Simulation summary

Within LDA, hexagonal-diamond germanium (ε_[1-100] = -2%, uniaxial) is found to have an average volume per atom of 22 Å³/atom. Experimentally, unstrained Ge (Fd-3m) has a volume of 22.64 Å³/atom (298 K, diffraction). Within HSE06, Ta5MoN6 (tantalum molybdenum nitride) [No. 44] is found to have a density of states within about 0.4 eV of the Fermi energy of 0.202 states/eV per atom. Within HSE06, rhombohedral barium titanate (under 5 GPa) is found to have a calculated minimum direct band gap of 3.695 eV. In experiments on BaTiO3 (tetragonal, P4mm) at ambient pressure, the smallest direct gap is 3.05 eV (single crystal, 298 K, from k^2 extrapolation, optical absorption edge). Within r²SCAN, Mg3Mn3Se4Te2 [P3m1] (+2% biaxial strain in the (0001) plane) (remark: not the ground state; without LO-TO splitting) is found to have an ω_max(Γ) of 301 cm^-1.